Computed values

1. W2TiAl (P42/mmc): GGA-PBEsol cell volume per atom 15.3 Å3/atom
2. ZnMg₂O₃ (C2/c, monoclinic): GGA-PBEsol cell volume per atom 9.5 Å3/atom
3. Rb₂AsBr₅ (I4mm, tetragonal): PET-OMat-S (machine-learned potential) cell volume per atom 39.4 Å3/atom
4. AlScCu₂Cl₈ (C2, monoclinic): PBEsol+D3(BJ)-ATM cell volume per atom 22.9 Å3/atom
5. β-hafnium molybdate (C2/c, monoclinic), +2% biaxial strain in the (001) plane: r²SCAN cell volume per atom 13.2 Å3/atom
6. Al₂SrC₂ (P3̄m1, trigonal): GGA-PBEsol cell volume per atom 13.9 Å3/atom
7. magnesium boronitride (P4/mmm, tetragonal): WC cell volume per atom 10.7 Å3/atom [lab value: Mg3BN3 (P63/mmc): volume 12.46 Å³/atom (diffraction)]
8. cesium orthoborate (P6₃/m, hexagonal): r²SCAN cell volume per atom 29.7 Å3/atom
9. ZnNaCl₃ (R3̄, rhombohedral): MACE-MPA-0 (machine-learned potential) cell volume per atom 23.1 Å3/atom
10. SbSAt (P2₁/m, monoclinic): GGA-PBEsol cell volume per atom 34.2 Å3/atom
11. ordered Pd₃AuMg₁.₅Cd₀.₅ (I4mm, tetragonal): HSE cell volume per atom 16.2 Å3/atom
12. Al (Fm-3m), -2.4% uniaxial strain along [111]: OFR2 (remark: doubtful: the k-mesh, or the interpolation on it, may be too coarse) cell volume per atom 15.6 Å3/atom [lab value: unstrained Al (Fm-3m): volume 16.41 Å³/atom (diffraction)]